First-principles data

In2ScAlN4 (Pm, No. 6) by HSE => theoretical direct gap Eg,dir 2.069 eV
Li2PbTa2O7 (I4/mmm, No. 139) by PW91 => theoretical direct gap Eg,dir 2.821 eV
CdHgS2 (P3m1, No. 156) by HSE06@PBE => theoretical direct gap Eg,dir 1.030 eV
antimony trioxide, 2D form by PBE0@PBE => theoretical direct gap Eg,dir 4.829 eV
NaLiBa2As2 (P-62m, No. 189) by HSE06@PBE => theoretical direct gap Eg,dir 1.395 eV
Ga2PAs (P3m1, No. 156) by GGA-PBE => theoretical direct gap Eg,dir 0.666 eV [experiment: GaP0.5As0.5 (alloy, F-43m): smallest direct gap = 2.04 eV (polycrystal, 1e+17 carriers per cm³, 300 K, electroreflectance)]
SiSSe, 2D form, on the lattice of GeSSe by HSEsol => theoretical direct gap Eg,dir 2.125 eV
GeSi2O6 (C222, No. 21) by DFT-LDA => theoretical direct gap Eg,dir 4.391 eV
Ge8S2Se5Te (Pm, No. 6), +1% uniaxial strain along [100] by HSE06@PBE => theoretical direct gap Eg,dir 1.153 eV
In3Ga2AlN6 (Cm, No. 8), at 8 GPa by rev-vdW-DF2 => theoretical direct gap Eg,dir 0.689 eV
Al4Te2SeS, sheet by HSE06@PBE => theoretical direct gap Eg,dir 2.054 eV
GaAl2B3N6 (Cm, No. 8), -0.75% uniaxial strain along [010] by PBE0@PBE => theoretical direct gap Eg,dir 4.197 eV
In3GaS6 (R3, No. 146), +1.5% uniaxial strain along [11-20] by HSE06@PBE (remark: doubtful: the step to a band edge, which was taken from another method's bands, may not hold here) => theoretical direct gap Eg,dir 1.139 eV
Ge3Si3N8 (Cc, No. 9) by HSE06@PBE => theoretical direct gap Eg,dir 5.101 eV
ZrO2 (P42/nmc), +3% biaxial strain in the (001) plane by RPBE => theoretical direct gap Eg,dir 3.569 eV [experiment: ZrO2 (tetragonal, P42/nmc): smallest direct gap = 5.87 eV (film, nanostructure, 5 nm layers in Al2O3 nanolaminate, Al2O3 absorption subtracted, optical transmission and reflection)]
GeSi3O8 (Immm, No. 71), at 8 GPa by GGA-PBEsol => theoretical direct gap Eg,dir 4.151 eV
BaPbSn2O6 (I4mm, No. 107) by HSE => theoretical direct gap Eg,dir 2.706 eV
WMoS4, 2D form, -1.5% biaxial strain in its plane by GFN1-xTB (tight binding) => theoretical direct gap Eg,dir 1.981 eV
La2ScAlO6 (P4/mmm, No. 123), at 5 GPa by GGA-PBEsol => theoretical direct gap Eg,dir 2.857 eV
GeSiN2O (P21), +1.5% biaxial strain in the (100) plane, other dimensions held by GGA-PBE => theoretical direct gap Eg,dir 3.342 eV
indium monosulfide (R3m, No. 160), on the lattice of InSe by PBE+D4 => theoretical direct gap Eg,dir 0.310 eV [experiment: unstrained InS (Pnnm): smallest direct gap = 2.45 eV (single crystal, 290 K, electroreflectance)]
Li6NBr3 (Fm-3m, No. 225) by HSE06@PBE => theoretical direct gap Eg,dir 3.426 eV
PbSi2C3 (Imm2), +2.4% uniaxial strain along [010] by GGA-PBE => theoretical direct gap Eg,dir 0.551 eV
orthorhombic barium hydride by GGA-PBE => theoretical direct gap Eg,dir 3.392 eV